{"formula": "Ba2Bi2O7", "sg": "C2/m, #12", "xc": "PBEsol", "atomic volume [Å³ per atom]": 21.4}
{"formula": "PbGe3Te4", "sg": "Pm, #6", "xc": "r²SCAN", "remark": "doubtful: the cells may differ in a second way, such as a distortion that only some of them made, so their differences needn't come from the stated change", "50th-percentile optical transition energy [eV]": 2.279}
{"formula": "MgRuCuZn", "sg": "Pmmm", "xc": "AM05", "remark": "doubtful: it includes the strain energy of another functional's geometry", "enthalpy of formation [eV per atom]": -0.02}
{"formula": "Al5PAs4", "sg": "Imm2, #44", "xc": "PBEsol", "enthalpy of formation [eV per atom]": -0.46}
{"formula": "CdZrF6", "sg": "Cmme", "xc": "HSE06+BSE", "exciton binding energy (lowest direct state) [eV]": 1.074, "optical reflectivity at a wavelength of 589 nm [%]": 6.430, "refractive index at 589 nm": 1.679}
{"formula": "SrCdS2O8", "sg": "R-3, #148", "xc": "SevenNet-l3i5 (machine-learned potential)", "atomic volume [Å³ per atom]": 13.2}
{"formula": "ZnY2SiN4", "sg": "I-42m, #121", "xc": "SevenNet-0 (machine-learned potential)", "remark": "without LO-TO splitting", "highest Γ-point phonon frequency [1/cm]": 696}
{"formula": "Sc3Zn4Si4", "sg": "Immm", "case": "-2.4% uniaxial strain along [010]", "xc": "r²SCAN", "cell parameter a [Å]": 4.018, "cell length b [Å]": 6.390, "unit-cell edge length c [Å]": 13.80, "mass density [g cm⁻³]": 4.770, "mean NN distance [Å]": 2.525, "smallest first-neighbour distance of zinc [Å]": 2.384}
{"formula": "L12 TaCo3", "sg": "Pm-3m", "case": "+3% uniaxial strain along [111], other dimensions held", "xc": "LAK", "calculated band gap Eg [eV]": 0.00}
{"formula": "Li2TaO3", "sg": "C2/m, #12", "case": "ordered variant in C2/m", "xc": "LDA", "remark": "doubtful: it includes the strain energy of another functional's geometry", "enthalpy of formation [eV per atom]": -2.76}
{"formula": "W5Mo7", "sg": "P2/m", "case": "-2% biaxial strain in the (001) plane", "xc": "PBEsol", "remark": "doubtful", "refractive index at 589 nm": 3.988}
{"formula": "TaRhCu4", "sg": "F-43m, #216", "xc": "r²SCAN", "bulk modulus K [GPa]": 217}
{"formula": "VS", "sg": "Cmcm, #63", "xc": "PBEsol+DMFT", "largest screened d-shell local moment in the paramagnetic phase [μ_B]": 0.384, "largest instantaneous d-shell moment m_inst [μ_B]": 1.916, "mass enhancement factor": 1.441}
{"formula": "SnV2S5Te", "sg": "P3m1, #156", "case": "+1.5% (0001) biaxial strain, out-of-plane dimension fixed", "xc": "rev-vdW-DF2", "density of states within about 0.2 eV of the Fermi energy [states/eV per atom]": 0.513, "electron spin polarization in an energy window around EF [%]": -55.79, "maximum spin magnetic moment on a single atom [μ_B]": 0.720, "energy difference ΔE with respect to the unstrained lattice [meV per atom]": 5.086, "mean in-plane stress σ∥ (positive = tensile) [GPa]": 2.735}
{"formula": "CaInSn", "sg": "P6_3/mmc, #194", "case": "external pressure of 2 GPa", "xc": "PET-OMat-S (machine-learned potential)", "atomic volume [Å³ per atom]": 26.5}
{"formula": "AlSb2GaN4", "sg": "I-4, #82", "xc": "TASK", "density of states within about 0.2 eV of the Fermi energy [states/eV per atom]": 0.206}
{"formula": "TaV2Ni6Hg3", "sg": "Cmmm, #65", "case": "at the lattice parameters of TaV2Ni6Zn3", "xc": "PBEsol", "density of states within about 0.4 eV of the Fermi energy [states/eV per atom]": 0.670, "Voigt–Reuss–Hill shear modulus [GPa]": 96.58, "E_VRH [GPa]": 264.8, "Poisson's ratio (Hill)": 0.371, "longitudinal sound speed in the polycrystalline material [km s⁻¹]": 5.713, "polycrystalline transverse sound velocity [km s⁻¹]": 2.588}
{"formula": "ScTaN2O", "sg": "P4mm, #99", "xc": "r²SCAN", "remark": "doubtful", "electron band mass [m₀]": 0.35}
{"formula": "Na2SnI4", "sg": "Cmmm, #65", "xc": "LDA", "enthalpy of formation [eV per atom]": -1.23}
{"formula": "C18H12N2O2", "sg": "P-1, #2", "xc": "r2SCAN+D3(BJ)", "atomic volume [Å³ per atom]": 9.4, "measured": "volume = 9.83 Å³/atom (diffraction)"}
{"formula": "Sr2AgAuO4", "sg": "C2/m, #12", "xc": "MS-PBEl", "enthalpy of formation [eV per atom]": -1.49}
{"formula": "Pr2O2S", "sg": "P-3m1", "case": "+1% biaxial strain in the (11-20) plane", "xc": "MGGAC", "calculated band gap Eg [eV]": 1.02}
{"formula": "CFN", "sg": "P4/nmm", "xc": "OFR2", "electron band mass [m₀]": 0.75}
{"formula": "Nb3C2N", "sg": "Immm", "xc": "PBEsol", "density of states within about 0.2 eV of the Fermi energy [states/eV per atom]": 0.379}